- orthorhombic Be4 Cd1 S1 Se4 (space group Imm2): PBEsol bulk elastic modulus 75 GPa
- Ru5IrNi3 (space group P31m): r2SCAN+rVV10 D(E) averaged from about 0.2 eV below to about 0.2 eV above EF 1.341 states/eV per atom
- orthorhombic Sc2 Se2 Te1 (space group Immm), at 4 GPa: r2SCAN atomic volume 25.1 A^3/atom
- tetragonal ordered RbNaSe0.5Te0.5 (space group P4mm): r2SCAN formation energy -1.25 eV atom⁻¹
- rhombohedral Cl1 Na2 O6 Sc1 (space group R-3): MACE-MPA-0 (machine-learned potential) G_Hill 56.87 GPa, Young's modulus (Voigt–Reuss–Hill average) 145.7 GPa, elastic stiffness constant C11 191.9 GPa, elastic stiffness constant C12 85.84 GPa, elastic stiffness constant C13 58.77 GPa, elastic stiffness constant C33 205.3 GPa
- monoclinic ordered In0.5Ga0.5Sb0.5As0.5 (space group Pm): PBEsol lowest zone-center optical phonon frequency (negative if imaginary) 30.79 cm⁻¹
- rhombohedral Mg1 O4 Sc2 (space group R3m): PBEsol electron effective mass 0.95 m_e
- rhombohedral Al3 Bi3 Cs2 H3 K1 (space group R3): r2SCAN (remark: doubtful) hole effective mass mh* harmonically averaged over directions 0.137 m_e
- cubic Au1 Ba2 O6 Sc1 (space group Fm-3m): PBEsol atomic volume 13.5 A^3/atom
- cubic Al1 Cl6 Cs2 K1 (space group Fm-3m): PBEsol atomic volume 29.4 A^3/atom
- rhombohedral Br6 Mg1 Sn1 (space group R-3): r2SCAN atomic volume 28.9 A^3/atom
- orthorhombic Co3 Ni1 V2 (space group Cmmm), at 2.5 GPa: r2SCAN longest Ni bond length in the first coordination shell 2.474 Å, (V − V0)/V0 -0.952 %
- MgInZr8Cu2 (space group I4/mmm): HSE06 atomic volume 21.1 A^3/atom
- tetragonal Al1 Cu1 Ni2 (space group I-4m2): r2SCAN formation energy -0.31 eV atom⁻¹; vs experiment: Al1 Cu1 Ni2 (alloy, Pm-3m): formation enthalpy -155.6 kJ/mol (high-temperature direct reaction calorimetry)
- Na2TlPSe4 (space group I-42m): PET-OMat-S (machine-learned potential) (remark: doubtful: the cell is unstable against strain in DFT) elastic stiffness constant C11 36.96 GPa, elastic stiffness constant C12 14.55 GPa, elastic stiffness constant C13 13.02 GPa, elastic stiffness constant C33 22.77 GPa, elastic stiffness constant C44 9.21 GPa
- Mg2Be3S4Se (space group Imm2): DD-r2SCANH theoretical smallest valence-to-conduction band gap at the same k-point 4.401 eV
- tetragonal ordered Sr0.75Ca0.25H2 (space group I4/mmm): r2SCAN hole effective mass mh* harmonically averaged over directions 0.350 m_e
- Fr2MnI2Cl4 (space group I4/mmm): HSE06 (remark: doubtful: the cells may differ in a second way, such as a distortion that only some of them made, so their differences needn't come from the stated change) highest spin moment of any atom 3.475 Bohr magnetons
- tetragonal Cs1 Nb1 O4 Rb2 (space group I-42m): HSE06 electron effective mass 0.53 m_e
- tetragonal Co1 Ge1 Mg1 (space group P4/nmm): PBEsol D(E) averaged from about 0.2 eV below to about 0.2 eV above EF 0.600 states/eV per atom
- rhombohedral Ga3 Sc1 Se2 Te4 (space group R3m): r2SCAN+rVV10 formation energy -0.58 eV atom⁻¹
- Ba2CaMg6Sb6 (space group P-31m): r2SCAN+D4 theoretical energy band gap 1.24 eV
- tetragonal Hf1 Y1 Zn2 (space group P4/mmm): SevenNet-0 (machine-learned potential) atomic volume 20.2 A^3/atom
- HfZrAsP (space group P63mc): PBEsol (remark: without LO-TO splitting) highest optical phonon frequency at Γ 389 cm⁻¹